Simulation summary

1. Au2CdSiSe4 in I-42m: PET-MAD-S 1.6 (machine-learned potential) cell volume per atom 25 Å³ per atom
2. Hg3BeS2Se2 in Cmm2: r2SCAN cell volume per atom 24 Å³ per atom
3. KMg2F5 (potassium magnesium fluoride) in Immm: r2SCAN cell volume per atom 11 Å³ per atom
4. Bi4Ta2O11 in P-1: PBEsol cell volume per atom 14 Å³ per atom
5. intermetallic PtCu2Al4 in C2/m: PBEsol cell volume per atom 14 Å³ per atom
6. Pb2MgSTeSe in Cm: PBEsol cell volume per atom 27 Å³ per atom
7. LiGaCl4 (lithium gallium chloride) in I-4: HSE06 cell volume per atom 29 Å³ per atom
8. CoSnF6 in I4/m, no spin: r2SCAN cell volume per atom 14 Å³ per atom; vs measured: CoSnF6 (R-3): volume 13.65 Å³/atom (diffraction)
9. Pb4SnSe4Te in R3m: PBEsol cell volume per atom 29 Å³ per atom
10. BeCu3O4 in P-43m: r2SCAN cell volume per atom 10 Å³ per atom
11. W2MoS2Se2Te2 in P3m1, biaxially strained by -1.5% in the (0001) plane: SevenNet-0+D3(BJ) (machine-learned potential) cell volume per atom 20 Å³ per atom
12. Tl2Cu2ZrSe4 (thallium copper zirconium selenide) in C2/m, biaxially strained by -0.5% in the (001) plane: HSE06 cell volume per atom 24 Å³ per atom
13. SbPSe in P4/nmm: r2SCAN cell volume per atom 23 Å³ per atom
14. Ba2CdH6 (barium cadmium hydride) in I4/mmm: r2SCAN cell volume per atom 15 Å³ per atom
15. BaLaPt in P4/nmm: r2SCAN cell volume per atom 34 Å³ per atom
16. Mg2Cd3S3Se2 in Imm2: PBEsol cell volume per atom 25 Å³ per atom
17. SbOBr in P4/nmm: HSE06+D3 cell volume per atom 20 Å³ per atom
18. C14H8N2 in P2_1, at p = 3 GPa: rVV10 (remark: doubtful: this method may have relaxed the cell to another structure than the given one) cell volume per atom 9 Å³ per atom; vs measured: C14H8N2 (P21) at ambient pressure: volume 10.79 Å³/atom (173 K, diffraction)
19. CSe2 in P4_2/mnm, at p = 1.5 GPa: SCAN+rVV10 cell volume per atom 26 Å³ per atom
20. YPd2Bi in P4/mmm, P4/mmm order with 33% unlike pairs: PBEsol cell volume per atom 21 Å³ per atom
21. intermetallic Ba2Au3In4Ga in P-4m2: r2SCAN cell volume per atom 26 Å³ per atom
22. W4SeTe7 in Pm, +0.8% strain applied along the [100] axis: r2SCAN+rVV10 cell volume per atom 25 Å³ per atom
23. La4ZrN5 (lanthanum zirconium nitride) in I4/m: r2SCAN+SOC cell volume per atom 17 Å³ per atom
24. CH3GeNO in Pnma, at p = 6 GPa: r2SCAN+D3(BJ) cell volume per atom 10 Å³ per atom